Computed values

compound & symmetry & theory & net spin moment [μB per atom] & experimental value \\
\hline
Mg15Be3Al2 & P-6m2 & r²SCAN & 0.00 & - \\
HfPd2Zn & Fm-3m & r²SCAN & 0.00 & - \\
PbBi7PdGa15O36 & P1 & r2SCANh & 0.00 & - \\
Fe$_2$P (diiron phosphide) & R$\bar{3}$m & r²SCAN & 0.00 & Fe2P (P-62m): saturation moment per atom = 0.98 μB (single crystal, 4.2 K, magnetization along the principal axes) \\
3R-TaSe2 & R3m & r2SCAN+D4 & 0.00 & - \\
Y$_2$Te$_3$ (yttrium(III) telluride) & R$\bar{3}$m & r2SCAN+rVV10 & 0.00 & - \\
In$_3$TeSe$_2$ & P6$_3$cm & r2SCAN+rVV10 & 0.00 & - \\
PtNi$_2$N & Cmcm & GGA-PBEsol & 0.00 & - \\
Zn$_6$Cu$_{23}$PtY$_6$ & P3m1 & GGA-PBEsol & 0.00 & - \\
AgHfTi2Se6 & P-31m & r²SCAN & 0.00 & - \\
TaBiLi$_6$O$_8$ & P2 & HSE & 0.00 & - \\
Pd4S & I4/mmm & r²SCAN & 0.00 & - \\